Computed values

C4MgNa2 (P-4m2) was studied in r²SCAN, where its density equals 1.35 g/cm³ and its energy above competing phases equals 192 meV/atom.

Within HSE06, TlAc2CuSe4 (Cmcm) is found to have a calculated band gap of 1.9 eV.

Within optB86b-vdW, BrH3LiN (P21) is found to have a calculated excess of a free layer's least direct gap over its band gap of 0.00 eV, a depth of a free layer's highest filled level below the vacuum's of 5.54 eV, a step in the vacuum level across a free layer of 0.00 eV, a calculated excess of a free layer's band gap over the crystal's of -0.50 eV and a net moment of a free layer of 0 μB per nm².

BaO6Ta2 (Fm-3m) was studied in r²SCAN, where its density equals 7.78 g/cm³ and its energy above competing phases equals 76 meV/atom. When BaO6Ta2 (hexagonal, P6/mmm) is measured, the density is 7.65 g/cm³ (experimental density).

O6Pb3Ti (R3) was studied in HSE06, where its volume equals 19 Å³/atom.

BiCl6K2 (P21/c) was studied in r²SCAN, where its density equals 3.01 g/cm³ and its cohesive energy equals 2.84 eV/atom.

Dy2NiO4 (Pbam) was studied in r2SCAN+U (remark: 4f moments left out), where its magnetic moment equals 0.0 μB/atom.

Within PBE, BaCuSF (P4/nmm) is found to have a magnetic moment of 0.0 μB/atom.

AgCl7Fe2 (C2/c) (transition: Néel) was studied in r2SCAN+U+rVV10 fit to orders, mean field, where its mean-field Néel temperature by the fit to orders equals 360 K.

Within r2SCAN+D4, ClIrTe (P213) is found to have a formation energy of -0.1 eV/atom.

Within r2SCAN0, FNa (Pm-3m) is found to have a volume of 11 Å³/atom. Experiment gives FNa (Fm-3m) a volume of 12.44 Å³/atom (303 K, diffraction).

ordered TaTe0.5Se1.5 (R3m) was studied in rev-vdW-DF2, where its formation energy equals -0.7 eV/atom.

Gd2In (P63/mmc) was studied in r²SCAN, where its magnetic moment equals 5.1 μB/atom.

CoI4K (P4/nbm) was studied in r2SCAN+rVV10, where its volume equals 40 Å³/atom.

AsHK2O4 (P21) was studied in r²SCAN, where its volume equals 16 Å³/atom.

Al3MgN5Ti (P3m1) was studied in HSE06, where its volume equals 11 Å³/atom.

B4MoV2 (Immm) was studied in r²SCAN, where its magnetic moment equals 0.0 μB/atom.

BeCoO2 (I-42d) was studied in r2SCAN+U, where its volume equals 9 Å³/atom.

Within PBE, As9Co4Te3 (R3) is found to have a magnetic moment of 0.0 μB/atom.

CrO3Tm (Pnma) was studied in r²SCAN, where its formation energy equals -3.3 eV/atom.

Within r2SCAN+rVV10, AgCl7Ta (Imma) is found to have a formation energy of -1.1 eV/atom.

BaMg2N2 (P-3m1) was studied in derived from diffusion Monte Carlo on cohesion (with LDA's fixed nodes, against r2SCAN), where its lowering of the cohesive energy by diffusion Monte Carlo equals 0.13 eV per atom.

Within r²SCAN, Cr2Li8O9 (P-1) is found to have a density of 2.74 g/cm³, an energy above competing phases of 47 meV/atom and a cohesive energy of 4.50 eV/atom.

Within G0W0 with spin-orbit coupling, CNORb (Pbcm) is found to have a calculated band gap of 8.2 eV.